First-principles data

We ran PBEsol on Hf4SnGeSi2O16 [P-4m2] and found that its volume is 11.5 Å³/atom. We ran LDA on SbGaP2 [P3m1] and found that its volume is 24.6 Å³/atom. When Si2GeN4 [P1] (under uniaxial strain of -0.5% in the [010] direction) is calculated with PBEsol, the volume is 11.1 Å³/atom. When Cd2MgSeTe2 [P3m1] ((0001) in-plane biaxial strain of -1%) is calculated with SevenNet-l3i5+D3(BJ) (machine-learned potential), the volume is 31.6 Å³/atom. We ran PET-MAD-S 1.6+D3(BJ) (machine-learned potential) on 1T-HfSe2 [P-3m1] (-3% biaxial strain in the (0001) plane) and found that its volume is 23.8 Å³/atom. We ran r2SCAN on zinc-blende ZnS [F-43m] and found that its volume is 19.6 Å³/atom. Experimentally, it has a volume of 19.84 Å³/atom (diffraction). We ran PET-OMat-S+D3(BJ) (machine-learned potential) on GaAl2P3 [P3m1] ((0001) in-plane biaxial strain of -0.8%) and found that its volume is 20.0 Å³/atom. We ran PBEsol on YInGa2O6 [R3] and found that its volume is 11.5 Å³/atom. We ran PBE on TiMoCN [P3m1] (under uniaxial strain of +1% in the [0001] direction) and found that its volume is 10.4 Å³/atom. When calcite-type FeBO3 [R-3c] (spins alternating (0001) planes) is calculated with PBEsol, the volume is 8.8 Å³/atom. When FeBO3 (R-3c) is measured, the volume is 8.95 Å³/atom (diffraction). We ran PET-OMat-S (machine-learned potential) on Ta2NbSi6 [C222] (+1.6% biaxial strain in the (100) plane) and found that its volume is 15.1 Å³/atom. We ran PBEsol on TiNbCAl [R3m] and found that its volume is 14.0 Å³/atom. When Zn5SeTe4 [Imm2] is calculated with PET-OMat-S (machine-learned potential), the volume is 28.3 Å³/atom. We ran GFN1-xTB (tight binding) on SnSi2 [I-4m2] and found that its volume is 25.1 Å³/atom. We ran PBE on ScGa2AlO6 [R3] and found that its volume is 10.1 Å³/atom. We ran LDA on Zr2AsN2 [I4/mmm] (external pressure of 2 GPa) and found that its volume is 15.2 Å³/atom. We ran PET-OMAD-S (machine-learned potential) on Pt3Zn3AlSn [Amm2] and found that its volume is 15.2 Å³/atom. We ran SCAN on Ti2PtNiSi2 [Pmn21] and found that its volume is 13.7 Å³/atom. We ran LDA on Ni6Ge2P [P-62m] and found that its volume is 11.0 Å³/atom. When 3R-MoS2 [R3m] ((0001) in-plane biaxial strain of -0.5%) is calculated with PET-MAD-S 1.6+D3(BJ) (machine-learned potential), the volume is 17.6 Å³/atom. Experimentally, unstrained MoS2 (R3m) has a volume of 17.68 Å³/atom (diffraction). We ran PBE on rhombohedral KNbO3 [R3m] (-1% biaxial strain in the (0001) plane) and found that its volume is 13.2 Å³/atom. When unstrained KNbO3 (P4mm) is measured, the volume is 12.98 Å³/atom (diffraction). When Co [Fm-3m] is calculated with LDA, the volume is 10.0 Å³/atom. As measured, Co (Fm-3m) has a volume of 11.13 Å³/atom (diffraction). We ran GFN1-xTB (tight binding) on SnGe7Si4 [Cm] ((010) in-plane biaxial strain of -0.75%) and found that its volume is 23.9 Å³/atom. When NaCu4S3 [P4/mmm] is calculated with PET-OMat-S (machine-learned potential), the volume is 16.5 Å³/atom. We ran LDA on Ta2O5 [Pmmn] and found that its volume is 13.5 Å³/atom. In experiments on Ta2O5 (Pmmm), the volume is 12.73 Å³/atom (diffraction). We ran rVV10 on CdGe2SnO5 [P3m1] and found that its volume is 15.1 Å³/atom. When FeB [I41/amd] is calculated with PBE, the volume is 8.0 Å³/atom. Experiment gives FeB (Pnma) a volume of 8.23 Å³/atom (300 K, diffraction). When Mg3FeB8 [Cmmm] ((001) in-plane biaxial strain of +0.5%) is calculated with PET-OMat-S (machine-learned potential), the volume is 9.0 Å³/atom. When RuCoSi4 [P4/mmm] (external pressure of 4 GPa) is calculated with MACE-MPA-0 (machine-learned potential), the volume is 13.6 Å³/atom. When AlB6N7 [Fmm2] (external pressure of 2 GPa) is calculated with PET-MAD-S 1.6+D3(BJ) (machine-learned potential), the volume is 8.9 Å³/atom. When Ge3SiO8 [C2/m] (under uniaxial strain of +1% in the [001] direction) is calculated with PBE, the volume is 9.3 Å³/atom. When W3MoSe8 [Pmm2] ((010) in-plane biaxial strain of +3%) is calculated with GFN1-xTB (tight binding), the volume is 20.0 Å³/atom.